DFT (r2SCAN) gives FePt [P4/nmm] a net spin moment of 1.73 μ_B/atom. Measurements on FePt (P4/mmm) find a net moment of 1.7 μB/atom.
DFT (r2SCAN) predicts that CHfTeZr2 [Cmcm] has a net spin moment of 0.00 μ_B/atom.
r2SCANh predicts that O47SSn16Zn16 [P1] has a net spin moment of 0.00 μ_B/atom.
DFT (r2SCAN) predicts that AlCa3S8ScSi [P2_1/m] has a net spin moment of 0.00 μ_B/atom.
DFT (r2SCAN) predicts that Ca2SnGeTe4 [R-3m] has a net spin moment of 0.00 μ_B/atom.
DFT (r2SCAN) gives GeLi2S4Sn [Cm] a net spin moment of 0.00 μ_B/atom.
DFT (r2SCAN) gives GaRu3Y2 [R-3m] (remark: the magnetic order is undecided) a net spin moment of 0.33 μ_B/atom.
DFT (r2SCAN) gives Cu16InLa15O16S16 [I4mm] a net spin moment of 0.00 μ_B/atom.